1. ordered SiAs0.5P0.5, free-standing 2D crystal: DFT-PBE lattice constant a 3.613 Å, cell parameter along the b axis 21.01 Å, mean nearest-neighbor separation 2.317 Å, vertical distance between the top and bottom atoms 4.771 Å, shortest P nearest-neighbour distance 2.274 Å, first-shell P bond distance (max.) 2.310 Å
2. SnSi3Ge4 (P3m1): DFT-PBE lattice constant a 4.057 Å, lattice parameter c 26.80 Å, density 4.290 g/cm^3, mean nearest-neighbor separation 2.464 Å, shortest Sn nearest-neighbour distance 2.579 Å, first-shell Sn bond distance (max.) 2.676 Å
3. orthorhombic BaZn2As2 (No. 62), uniaxially strained by +1.5% along [100]: DFT (LDA) lattice constant a 9.880 Å, cell parameter along the b axis 4.166 Å, lattice parameter c 10.62 Å, density 6.352 g/cm^3, mean nearest-neighbor separation 2.617 Å, shortest As nearest-neighbour distance 2.458 Å [experimental value: BaZn2As2 (Pnma): a = 10.01, b = 4.246, c = 10.91 Å (diffraction, on the paper's own axes)]
4. SmMn6Ge4Si2 (P6/mmm): DFT-PBE lattice constant a 5.151 Å, lattice parameter c 8.144 Å